With r2SCAN meta-GGA, we obtain for Rb$_2$OsO$_3$ in P6$_3$/m a net magnetic moment μ of 0.0 Bohr magnetons per atom.
Calculations on YMgFe$_2$S$_4$ in Ima2 with r2SCAN meta-GGA yield a largest site-resolved magnetic moment of 3.24 Bohr magnetons, a magnetization of 0.00 T and a FM stabilisation energy against the most favourable competing order of -5 meV per magnetic atom.
Calculations on MgS2 in Pa-3 with HSEsol yield a computed E$_g$ of 3.5 eV.
Experimentally, LiYbO2 (I41/amd) has an ordered moment of 1.26 μB (tetragonal, stretched diamond Yb lattice, for Yb, 0.27 K, neutron powder diffraction). Calculations on LiYbO$_2$ in I4$_1$/amd with r2SCAN meta-GGA (remark: the magnetic order is undecided) yield a largest site-resolved magnetic moment of 0.94 Bohr magnetons, a magnetization of 0.24 T and a FM stabilisation energy against the most favourable competing order of 1 meV per magnetic atom.
Calculations on LiVO$_2$(SO$_4$) in Pna2$_1$ with r2SCAN+U yield a cell volume per atom of 12 Å^3/atom.
With GGA-PBEsol, we obtain for CsAgWO$_4$ in I-4 a heat of formation of -1.7 eV per atom.
Calculations on VBr3 in P63/mcm with r2SCAN+U+rVV10 yield a computed E$_g$ (direct) of 1.31 eV.
With GGA-PBE, we obtain for TiTa$_2$O$_7$ in C2/c a computed E$_g$ (direct) of 2.34 eV.
With G0W0 with the Bethe-Salpeter equation (from r2SCAN), we obtain for Cs$_2$SiH$_2$Br$_4$ in I4/mmm a computed E$_g$^opt (G0W0+BSE) of 5.08 eV, a G0W0-BSE energy of the first direct exciton of 5.16 eV and a computed exciton binding energy E$_b$ accounted for in the optical band gap of 1.32 eV.
Calculations on BaSrFe$_4$O$_8$ in P31m with r2SCAN meta-GGA yield a heat of formation of -2.2 eV per atom.
With r2SCAN+U, we obtain for LiVWCl$_6$ in P312 a largest site-resolved magnetic moment of 2.40 Bohr magnetons and a magnetization of 0.00 T.
Calculations on PaPS in I4/mmm with r2SCAN+rVV10 yield a net magnetic moment μ of 0.0 Bohr magnetons per atom.
Calculations on NaBa2VO5 in I4cm with r2SCAN meta-GGA yield a net magnetic moment μ of 0.0 Bohr magnetons per atom.
With r2SCAN+rVV10, we obtain for ZrOTe in P4/nmm a cell volume per atom of 20 Å^3/atom.
With r2SCAN, calibrated, we obtain for BaFe$_2$O$_4$ in Ama2 (element: Fe) a δ$_{IS}$(⁵⁷Fe) of 0.27 mm/s.
Calculations on Cu2NiSnS4 in I-4 with GGA-PBE yield a net magnetic moment μ of 0.0 Bohr magnetons per atom.
Calculations on Na$_6$PdAu$_2$ in Immm with GGA-PBE yield a net magnetic moment μ of 0.0 Bohr magnetons per atom.
Calculations on CuS$_6$ in C2 with GGA-PBE yield a net magnetic moment μ of 0.0 Bohr magnetons per atom.
With vdW-DF-cx, we obtain for 2H-LiNbSe$_2$ a cell volume per atom of 18 Å^3/atom.
With r2SCAN+rVV10, we obtain for Rb$_3$TaTe$_5$ in P6$_3$/m a heat of formation of -0.8 eV per atom.
Calculations on MgMnCo$_4$ in F-43m with GGA-PBE yield a net magnetic moment μ of 1.6 Bohr magnetons per atom.
Calculations on YAu in Pnma with GGA-PBE yield a density ρ of 9.82 g/cc, a decomposition energy ΔE$_d$ (compound minus competing phases) of 7 meV per atom, a cohesion energy of 4.51 eV per atom and a DOS at E$_F$ of 0.85 per eV per atom.
Calculations on Nb$_4$Ni$_5$Ga$_4$ in P-43m with GGA-PBE yield a cell volume per atom of 15 Å^3/atom.
Calculations on K$_2$CrS$_2$ in Cmc2$_1$ with GGA-PBE yield a cell volume per atom of 26 Å^3/atom.